Simulation summary

PET-MAD-S 1.6 (machine-learned potential) gives Pt₂SrBaGe₆ in Amm2 (-1% strain applied along the [001] axis) a lowest zone-centre optic mode frequency (negative when imaginary) of 65.61 cm-1.
Stillinger-Weber (force field) gives Cd4Zn2Se2TeS3 in P1 a compression modulus of 62 GPa.
r2SCAN+D3(BJ) gives VSb2 in I4/mcm (-2% biaxial strain in the (110) plane) a volume of 19.0 Å3/atom. In experiments on unstrained VSb2 (I4/mcm), the volume is 20.18 Å³/atom (293 K, diffraction).
DFT-r2SCAN predicts that Ti₃S₂Se₄ in P3̄m1 has a DOS near EF (about ±0.2 eV) of 0.235 states/eV per atom.
DFT-r2SCAN predicts that HgMgSe₂ in Pmn2₁ has a calculated band gap of 1.07 eV.
PBEsol+D3(BJ) gives CdZnMg₂Te₄ in I4̄ a calculated band gap of 1.55 eV.
BEEF-vdW gives CaSb₂S₄ in R3̄m a harmonic mean of the directional hole effective masses of 1.010 m_0.
DFT-r2SCAN gives Al₂NP in P3m1 a volume of 14.9 Å3/atom.
HSE06+D3(BJ) gives C₂F₆S in P2₁/m (at p = 1 GPa) a lowest zone-centre optic mode frequency (negative when imaginary) of 25.01 cm-1.
PET-OMAD-S (machine-learned potential) predicts that bismuth copper oxytelluride in P4/nmm has a volume of 19.1 Å3/atom.
PET-MAD-S 1.6 (machine-learned potential) predicts that Sn₂GaAg in P4/mmm has a compression modulus of 52 GPa.
HISS gives Al₂CuAgTe₄ in I4̄2m a calculated band gap of 1.89 eV.